Simulation summary

Calculations on Hg8SSe3Te4 (space group C2/m) with optB88-vdW yield an enthalpy of formation of 0.0 eV/atom. Calculations on Bi2WO6 (space group Cmce) with GGA-PBEsol yield an enthalpy of formation of -1.7 eV/atom. Experiment gives Bi2WO6 (Pca21) a formation enthalpy of -1.659 eV/atom (oxide-melt solution calorimetry). Calculations on ZnRuP2 (space group R3m) with PET-MAD-S 1.6 (machine-learned potential) yield an enthalpy of formation of -0.2 eV/atom. Calculations on the scandium indium hafnium nitride Sc2InHf2N5 (space group R-3m, #166) with GGA-PBE yield an enthalpy of formation of -1.5 eV/atom. Calculations on La2Li2O10Si3 (space group I4/mmm, #139) with MACE-MPA-0 (machine-learned potential) yield an enthalpy of formation of -2.9 eV/atom. With rSCAN, we obtain for C5Si9 (space group R3m) (remark: doubtful: it includes the strain energy of another functional's geometry) an enthalpy of formation of 0.1 eV/atom. With LDA, we obtain for rock-salt HgTe an enthalpy of formation of -0.2 eV/atom. When HgTe (F-43m) is measured, the formation enthalpy is -7.6 kcal/mol (298 K). Calculations on the cobalt silver fluoride Co5AgF12 (space group Cmmm, #65) with PBE+U yield an enthalpy of formation of -2.2 eV/atom. With r²SCAN, we obtain for a two-dimensional (2D) nanosheet of Bi2GeTe4 (remark: doubtful: it includes the strain energy of another functional's geometry) an enthalpy of formation of -0.2 eV/atom. Calculations on zinc-blende AsGa with revPBE+D3(BJ) yield an enthalpy of formation of -0.3 eV/atom. When AsGa (F-43m) is measured, the formation enthalpy is -71 kJ/mol (298 K). Calculations on HfO8Si2Zr (space group C222, #21) with SCAN (remark: doubtful: it includes the strain energy of another functional's geometry) yield an enthalpy of formation of -3.2 eV/atom. With GGA-PBE, we obtain for PbSbO3 (space group Pm-3m) an enthalpy of formation of -1.1 eV/atom. Calculations on GeO8PbSiZr (space group P2, #3) with GGA-PBEsol yield an enthalpy of formation of -2.1 eV/atom. Calculations on the hafnium palladium silicide HfPdSi2 (space group Pmc21, #26) with GGA-PBE (remark: doubtful: it includes the strain energy of another functional's geometry) yield an enthalpy of formation of -0.5 eV/atom. With GGA-PBE, we obtain for the zirconium selenide ZrSe2 (space group Pca21, #29) (remark: doubtful: it includes the strain energy of another functional's geometry) an enthalpy of formation of -1.2 eV/atom. With GGA-PBE, we obtain for the cadmium calcium nitride Cd2CaN2 (space group I4/mmm, #139) (remark: doubtful: it includes the strain energy of another functional's geometry) an enthalpy of formation of 0.2 eV/atom. Calculations on zinc-blende GeSi with GGA-PBE yield an enthalpy of formation of 0.0 eV/atom. Calculations on the rubidium osmium sulfide RbOs2S6 (space group Fd-3m, #227) with GGA-PBEsol yield an enthalpy of formation of -0.1 eV/atom. With LDA, we obtain for the hafnium titanium tantalum nitride HfTiTaN3 (space group P-3m1, #164) (remark: doubtful: it includes the strain energy of another functional's geometry) an enthalpy of formation of -1.9 eV/atom. With SevenNet-l3i5 (machine-learned potential), we obtain for the indium gallium nitride In5GaN6 (space group Cm, #8) an enthalpy of formation of 0.0 eV/atom. With GGA-PBEsol, we obtain for moissanite-6H (CSi) (started as P63mc) an enthalpy of formation of -0.3 eV/atom. As measured, it has a formation enthalpy of -65.2 kJ/mol (6H, 298 K). Calculations on the zirconium aluminum antimonide Zr10Al3Sb3 (space group P-62m, #189) with GGA-PBE yield an enthalpy of formation of -0.6 eV/atom. Calculations on the cobalt palladium nickel germanide CoPd2NiGe4 (space group Pm, #6) with AM05 (remark: doubtful: it includes the strain energy of another functional's geometry) yield an enthalpy of formation of -0.4 eV/atom. With GGA-PBEsol, we obtain for the lead tin titanium oxide Pb2SnTiO6 (space group P21/c, #14) an enthalpy of formation of -1.9 eV/atom. Calculations on BaFe2P3 (space group P-1) with GGA-PBE yield an enthalpy of formation of -0.4 eV/atom. With PW91, we obtain for ilmenite-type LiNbO3 (space group R-3, #148) (remark: doubtful: it includes the strain energy of another functional's geometry) an enthalpy of formation of -2.6 eV/atom. In the lab, LiNbO3 (R3c) shows a formation enthalpy of -1338 kJ/mol. Calculations on AlWN2 (space group R-3m) with LDA (remark: doubtful: it includes the strain energy of another functional's geometry) yield an enthalpy of formation of -1.0 eV/atom. Calculations on CoPtPAs (space group Pmm2) with WC (remark: doubtful: it includes the strain energy of another functional's geometry) yield an enthalpy of formation of -0.3 eV/atom. Calculations on intermetallic SrPbSn (space group P63/mmc, #194) with GGA-PBEsol yield an enthalpy of formation of -0.4 eV/atom. With PET-MAD-S 1.6 (machine-learned potential), we obtain for the hafnium niobium nitride HfNb5N6 (space group P-6m2, #187) an enthalpy of formation of -1.4 eV/atom. With GGA-PBE, we obtain for Tl2PbSnICl5 (space group Pmmm) an enthalpy of formation of -0.9 eV/atom. Calculations on SnGe2Se3 (space group P3m1) with GGA-PBEsol yield an enthalpy of formation of -0.3 eV/atom.